Calculated properties

Formula, Space group, System, experiment, Functional, Volume [Å³ per atom]
zincblende aluminum arsenide, -, (110)-plane biaxial strain: +0.75%, unstrained AlAs (F-43m): volume 22.67 Å³/atom (diffraction), DFT (PBEsol), 23.1
magnesium germanium nitride (MgGeN2), P3m1, (0001)-plane biaxial strain: +1.5%, -, AM05, 12.6
lithium nitrate (LiNO3), R-3c, (0001)-plane biaxial strain: +2.4%, -, DFT (PBEsol), 9.8
B2 ruthenium aluminide, Pm-3m, +1.6% uniaxial strain parallel to [110], unstrained RuAl (Pm-3m): volume 13.39 Å³/atom (diffraction), r2SCAN meta-GGA, 13.4